Simulation summary

r2SCAN+U predicts that Tl2V3O7 (Cm, #8) has a calculated energy band gap of 2.02 eV.
r2SCAN+rVV10 predicts that cesium hexabromotantalate(V) (CsTaBr6) (R-3, #148) has a calculated energy band gap of 2.27 eV.
As measured, AgBr (phase not stated) has a band gap of 2.7 eV (50 K). DD-r2SCANH with spin-orbit coupling predicts that wurtzite silver bromide (P63mc, #186) has a calculated energy band gap of 3.34 eV.
HSE06 gives SrCaPbSe3 (I4mm, #107) a calculated energy band gap of 1.71 eV.
HSE06 predicts that ReSiB3As4 (P3m1) has a calculated energy band gap of 0.87 eV.
HSE06 gives K4Pr2Se3S4 (P2) (remark: 4f levels left out) a calculated energy band gap of 1.65 eV.
HSE06 gives ZnIn4ON4 (R3m, #160) a calculated energy band gap of 0.49 eV.
r²SCAN predicts that CuSc2Te4 (Fd-3m) has a calculated energy band gap of 0.00 eV.
As measured, BaTiO3 (P4mm) has a band gap of 3.1 eV (powder, diffuse reflectance). HSE06 gives tetragonal BaTiO3 (P4mm) a calculated energy band gap of 3.31 eV.
an optimally tuned hybrid with spin-orbit coupling gives AgCdZnAlTe4 (I-4, #82) a calculated energy band gap of 2.07 eV.
DD-r2SCANH with spin-orbit coupling gives lutetium oxyfluoride (LuOF) (F-43m, #216) a calculated energy band gap of 8.71 eV.
DD-RSH-CAM gives Mg5Al6O14 (P-1, #2) a calculated energy band gap of 8.77 eV.